First-principles data

Crystal	Space group	System	measured	Method	Remark	Result
tetragonal SrCu2O2	I4_1/amd, no. 141	(110) biaxial strain, ε = +1%	-	PET-OMAD-S (machine-learned potential)	-	volume 14.3 A^3/atom
orthorhombic NbVO4	Pmc2_1, no. 26	-	-	r²SCAN-L	-	volume 12.2 A^3/atom
hexagonal Al3B5N8	P-6m2, no. 187	at p = 2 GPa	-	r²SCAN+D3(BJ)	-	a 2.767 Å; c-axis length 26.12 Å; D_calc 2.369 g cm⁻³; average nearest-neighbour interatomic distance 1.601 Å; minimum first-shell coordination distance d_min of B 1.597 Å; largest B–ligand distance in the first coordination shell 1.597 Å
rhombohedral PtNi2Te3Se3	R3, no. 146	-	-	r²SCAN+rVV10	-	volume 21.1 A^3/atom
trigonal Al6Te2Se3S	P3m1, no. 156	-	-	r²SCAN+D3(BJ)	-	harmonic average of the effective mass of holes over crystal directions 0.342 m_e; shear modulus (VRH average) 18.08 GPa; Young's modulus (Voigt–Reuss–Hill average) 44.96 GPa; elastic tensor component C11 95.16 GPa; elastic tensor component C12 24.78 GPa
monoclinic BaSrLaNbO6	Cm, no. 8	-	-	mBJ	-	theoretical band gap 4.24 eV
hexagonal Sr2Ag2PSb	P-6m2, no. 187	at p = 0.5 GPa	-	DFT (PBEsol)	-	density of states N(E) averaged over approximately EF ± 0.2 eV 0.068 states/eV per atom
tetragonal MnPtNi2	P4/mmm, no. 123	-	-	DFT-LDA	doubtful	average Fermi velocity 2.247 10⁵ m/s
orthorhombic Br	Cmce, no. 64	-	volume = 32.25 Å³/atom (80 K, diffraction)	r²SCAN+D3(BJ)	-	volume 31.3 A^3/atom
rhombohedral CO2	R-3c, no. 167	at p = 0.5 GPa	CO2 (dry ice, Pa-3) at ambient pressure: density = 1560 kg/m³	HSE06+D3	-	a 9.882 Å; c-axis length 12.18 Å; D_calc 1.702 g cm⁻³; average nearest-neighbour interatomic distance 1.162 Å; minimum first-shell coordination distance d_min of C 1.162 Å; largest C–ligand distance in the first coordination shell 1.162 Å
tetragonal RbBiV2O6	I-42m, no. 121	-	-	PET-OMat-S (machine-learned potential)	-	volume 12.2 A^3/atom
rhombohedral Rh4CoSi2	R-3m, no. 166	parallel (FM) spin order	-	HLE17	-	largest on-site spin moment 1.931 μB
cubic Pd2CuGe	Fm-3m, no. 225	-	-	SevenNet-l3i5 (machine-learned potential)	-	formation energy -0.35 eV per atom
orthorhombic Pd4Cd3Ag2	Immm, no. 71	-	-	r2SCAN meta-GGA	-	volume 16.9 A^3/atom
orthorhombic WInO4	Cmmm, no. 65	-	-	r2SCAN meta-GGA	-	volume 12.1 A^3/atom
tetragonal CeCoNiAs2	P4/nmm, no. 129	-1.2% axial strain in the [110] direction	-	SevenNet-0 (machine-learned potential)	-	elastic strain energy 0.542 meV per atom; tension-positive uniaxial stress -0.876 GPa
tetragonal BeCdGe2P4	I-4, no. 82	-	-	GLLB-SC	-	harmonic average of the effective mass of holes over crystal directions 0.258 m_e
triclinic C18H12As4	P-1, no. 2	-	-	optB88-vdW	doubtful: the cells may differ in a second way, such as a distortion that only some of them made, so their differences needn't come from the stated change	harmonic average of the effective mass of holes over crystal directions 0.769 m_e
Bi3O4I	P4/mmm	-	-	r2SCAN meta-GGA	-	ΘD (elastic) 248.2 K
orthorhombic Mn3Co5	Pmm2, no. 25	+4.5% biaxial strain in (001), no Poisson relaxation	-	MEAM (force field)	-	elastic strain energy 51.36 meV per atom; average of the two in-plane principal stresses (tension taken as positive) 14.43 GPa
tetragonal Mg5Sc3	I4/mmm, no. 139	-	-	SOGGA11	-	volume 24.6 A^3/atom
Zn2SnSiP4	I-4	-	-	DFT (PBEsol)	-	ΘD (elastic) 408.3 K
orthorhombic Mg2La3YO8	Amm2, no. 38	-	-	DFT-LDA	-	volume 12.6 A^3/atom
tetragonal LuSb2O4Cl	P4/mmm, no. 123	-	-	r2SCAN meta-GGA	-	harmonic average of the effective mass of holes over crystal directions 0.809 m_e; shear modulus (VRH average) 48.65 GPa; Young's modulus (Voigt–Reuss–Hill average) 123.2 GPa; elastic tensor component C11 203.9 GPa; elastic tensor component C12 114.2 GPa
hexagonal UCuSb	P6_3/mmc, no. 194	-	-	PBEsol+SOC	doubtful: this method may have relaxed the cell to another structure than the given one	density of states N(E) averaged over approximately EF ± 0.2 eV 1.519 states/eV per atom
tetragonal Ta3MoCo2Cu2	P4mm, no. 99	-	-	HSE06 hybrid DFT	-	formation energy 0.08 eV per atom
orthorhombic Cs3KRb2O6	Imm2, no. 44	(001) biaxial strain, ε = +1.2%	-	HSE06 hybrid DFT	-	average electron effective mass 0.66 m_e
FrCsAu6Se4	C2/m	+2.4% biaxial strain in the (010) plane	-	r2SCAN meta-GGA	doubtful: it relaxed to a cell whose proportions differ from the given one's by over 8%	volume 32.7 A^3/atom
tetragonal Pd4Co5	I4/mmm, no. 139	NSP calculation	-	r²SCAN+SOC	-	density of states N(E) averaged over approximately EF ± 0.2 eV 2.448 states/eV per atom
TaPt2S3Se3	P3m1	-	-	HSE06+D3(BJ)	doubtful: it includes the strain energy of another functional's geometry	formation energy -0.63 eV per atom
TiCo5	F-43m	+0.75% biaxial strain in the (001) plane	-	DFT-LDA	-	volume 11.0 A^3/atom
HfS2	P42/nmc	-	-	rev-vdW-DF2	-	harmonic average of the effective mass of holes over crystal directions 0.389 m_e